Ni (Fm3̄m) was studied in optB88-vdW, where its elastic constant C12 equals 161.7 GPa, its elastic constant C44 equals 122.0 GPa and its largest spin moment on one atom equals 0.612 μB. As measured, Ni (Fm-3m) has a C12 of 147 GPa (cubic, single crystal, 298 K), a C44 of 118.5 GPa (298 K) and an ordered moment of 0.62 μB (for Ni, neutron scattering).
bcc Fe was studied in GGA-PBE, where its elastic constant C12 equals 145.8 GPa, its elastic constant C44 equals 98.40 GPa, its largest spin moment on one atom equals 2.255 μB, its Poisson's ratio (Hill average) equals 0.309, its longitudinal speed of sound in a polycrystal equals 6.041 km/s and its transverse speed of sound in a polycrystal equals 3.177 km/s. Measurements on it find a C12 of 141 GPa (α, single crystal), a C44 of 116 GPa (α (ferrite), single crystal), an ordered moment of 2.18 μB (for Fe, spin moment, 3d plus 4s, neutron diffraction), a Poisson's ratio of 0.3 (polycrystalline average), a longitudinal speed of sound of 5950 m/s (298 K, electrolytic iron) and a transverse speed of sound of 3.1 km/s (bcc, 298 K).